Simulation summary

Compound & Symmetry & Case & Method & Result & expt. \\
\hline
HfSnO4 & P2/c & - & DFT (PBE) & unit-cell parameter a 5.682 Å; lattice constant b 5.680 Å; unit-cell parameter c 6.024 Å; mass density 7.025 g/cc; ⟨d_NN⟩ 2.066 Å; conventional-cell β 118.6 ° & - \\
ordered Ta₀.₇₅Nb₀.₂₅C & No. 221 & - & DFT (PBE) & unit-cell parameter a 4.479 Å; mass density 12.64 g/cc; ⟨d_NN⟩ 2.239 Å; shortest bond length from Ta to its first coordination sphere 2.239 Å; longest Ta–X distance (X = first-shell neighbor) 2.239 Å & - \\
ordered Co₂Hf₀.₅Zr₀.₅Si₂ & No. 123 & +1.2% uniaxial strain along [110] & r2SCAN meta-GGA & unit-cell parameter a 3.728 Å; unit-cell parameter c 9.531 Å; mass density 7.745 g/cc; ⟨d_NN⟩ 2.351 Å; shortest bond length from Hf to its first coordination sphere 2.864 Å; longest Hf–X distance (X = first-shell neighbor) 3.010 Å & - \\
Li₄Cr₃CoO₈ & No. 3 & - & PBE+U & unit-cell parameter a 5.062 Å; lattice constant b 5.831 Å; unit-cell parameter c 5.118 Å; conventional-cell β 109.2 ° & - \\
ordered Ge₀.₅Si₀.₅O₂ & No. 4 & at 6 GPa & DFT (PBEsol) & unit-cell parameter a 4.672 Å; lattice constant b 4.672 Å; unit-cell parameter c 6.517 Å; mass density 3.845 g/cc; ⟨d_NN⟩ 1.664 Å; shortest bond length from Si to its first coordination sphere 1.619 Å & - \\
Si₂VMo₂N₅ & No. 160 & +0.75% uniaxial strain along [0001] & DFT (PBEsol) & unit-cell parameter a 2.752 Å; unit-cell parameter c 40.15 Å; mass density 6.981 g/cc; ⟨d_NN⟩ 1.979 Å; shortest bond length from V to its first coordination sphere 2.060 Å; longest V–X distance (X = first-shell neighbor) 2.233 Å & - \\
Si4C3Ge & R3m & - & rev-vdW-DF2 & unit-cell parameter a 3.048 Å; unit-cell parameter c 40.13 Å; mass density 3.409 g/cc; ⟨d_NN⟩ 1.957 Å & - \\
MoP2 & Cmc21 & - & r2SCAN meta-GGA & unit-cell parameter a 3.163 Å; lattice constant b 11.19 Å; unit-cell parameter c 4.999 Å; mass density 5.925 g/cc; ⟨d_NN⟩ 2.263 Å; shortest bond length from Mo to its first coordination sphere 2.482 Å & a = 3.13, b = 11.12 Å (single crystal, single-crystal X-ray diffraction, on the paper's own axes) \\
SnSiO4 & P2 & - & DFT (PBE) & unit-cell parameter a 5.853 Å; lattice constant b 5.144 Å; unit-cell parameter c 9.484 Å; mass density 3.679 g/cc; ⟨d_NN⟩ 1.724 Å; conventional-cell β 91.58 ° & - \\
ScBi₂FeO₆ & No. 146 & -1.2% biaxial strain in the (0001) plane & DFT (PBEsol) & unit-cell parameter a 5.576 Å; unit-cell parameter c 14.23 Å; mass density 7.994 g/cc; ⟨d_NN⟩ 2.053 Å; shortest bond length from Sc to its first coordination sphere 2.028 Å; longest Sc–X distance (X = first-shell neighbor) 2.172 Å & - \\
ordered Ga₀.₇₅Al₀.₂₅Sb & No. 160 & - & DFT (PBEsol) & unit-cell parameter a 4.334 Å; unit-cell parameter c 42.46 Å; mass density 5.216 g/cc; ⟨d_NN⟩ 2.650 Å & - \\
TaSi5C5Sn & P3 & - & DFT (PBE) & unit-cell parameter a 5.817 Å; unit-cell parameter c 5.091 Å; mass density 5.567 g/cc; ⟨d_NN⟩ 1.996 Å; shortest bond length from Ta to its first coordination sphere 2.507 Å; longest Ta–X distance (X = first-shell neighbor) 2.591 Å & - \\
Ba₂BiTaO₆ & No. 123 & - & DFT (PBE) & unit-cell parameter a 4.323 Å; unit-cell parameter c 8.705 Å; mass density 7.765 g/cc; ⟨d_NN⟩ 2.269 Å & - \\
Ta₂NbW₂C₅ & No. 12 & -1.5% uniaxial strain along [001] & r2SCAN meta-GGA & unit-cell parameter a 10.41 Å; lattice constant b 3.139 Å; unit-cell parameter c 7.550 Å; mass density 13.54 g/cc; ⟨d_NN⟩ 2.176 Å; shortest bond length from W to its first coordination sphere 2.142 Å & - \\
TiWO₅ & No. 38 & +1.2% biaxial strain in the (001) plane & r2SCAN meta-GGA & unit-cell parameter a 3.807 Å; lattice constant b 3.849 Å; unit-cell parameter c 12.63 Å; mass density 5.596 g/cc; ⟨d_NN⟩ 1.895 Å; shortest bond length from O to its first coordination sphere 1.808 Å & - \\
Ca₂Mn₃O₈ & No. 12 & - & PBE+U & unit-cell parameter a 11.09 Å; lattice constant b 5.938 Å; unit-cell parameter c 5.025 Å; conventional-cell β 109.7 ° & a = 11.008, b = 5.84, c = 4.937 Å (4 K, neutron powder diffraction, on the paper's own axes) \\
ordered In₀.₅Ga₀.₅N & No. 31 & - & DFT-LDA & unit-cell parameter a 3.309 Å; lattice constant b 5.821 Å; unit-cell parameter c 5.361 Å; mass density 6.835 g/cc; ⟨d_NN⟩ 1.973 Å & - \\
TaWS₄ & No. 187 & +3% biaxial strain in the (0001) plane & r²SCAN+D3(BJ) & unit-cell parameter a 3.343 Å; unit-cell parameter c 12.19 Å; mass density 6.942 g/cc; ⟨d_NN⟩ 2.459 Å; shortest bond length from S to its first coordination sphere 2.446 Å; longest S–X distance (X = first-shell neighbor) 2.472 Å & - \\
WS3 & P6/mmm & at 4 GPa & DFT (PBEsol) & unit-cell parameter a 8.875 Å; unit-cell parameter c 4.576 Å; mass density 4.469 g/cc; ⟨d_NN⟩ 2.295 Å; minimum nearest-neighbour distance for W 2.288 Å & - \\
YRu2P2 & I4/mmm & - & r2SCAN meta-GGA & unit-cell parameter a 4.032 Å; unit-cell parameter c 9.570 Å; mass density 7.535 g/cc; ⟨d_NN⟩ 2.490 Å; shortest bond length from Ru to its first coordination sphere 2.339 Å; longest Ru–X distance (X = first-shell neighbor) 2.339 Å & - \\
Nb3W4Mo & Cmm2 & -2% biaxial strain in the (001) plane & DFT (PBE) & unit-cell parameter a 3.148 Å; lattice constant b 4.455 Å; unit-cell parameter c 18.74 Å; mass density 14.03 g/cc; ⟨d_NN⟩ 2.727 Å; shortest bond length from W to its first coordination sphere 2.727 Å & - \\
LaAuCdCu & No. 216 & at 6 GPa & DFT (PBEsol) & unit-cell parameter a 6.817 Å; mass density 10.73 g/cc; ⟨d_NN⟩ 2.952 Å; shortest bond length from Cd to its first coordination sphere 2.952 Å; longest Cd–X distance (X = first-shell neighbor) 2.952 Å; volume change -5.964 % & - \\
ordered MoS₁.₅Te₀.₅ & No. 156 & - & rVV10 & unit-cell parameter a 3.306 Å; unit-cell parameter c 12.86 Å; mass density 5.670 g/cc; ⟨d_NN⟩ 2.498 Å; shortest bond length from Mo to its first coordination sphere 2.437 Å; longest Mo–X distance (X = first-shell neighbor) 2.741 Å & - \\
LiCoMnO₃ & No. 2 & - & PBE+U & unit-cell parameter a 5.235 Å; lattice constant b 5.325 Å; unit-cell parameter c 5.337 Å & - \\